Calculated properties

Calculations on goslarite (ZnSO4·7H2O) with r2SCAN yield a bulk modulus K of 27 GPa.

When Nb3Br8 (R-3m) is measured, the volume is 25.64 Å³/atom (diffraction). With r2SCAN0, we obtain for beta-Nb3Br8 a mean atomic volume of 27 Å3/atom.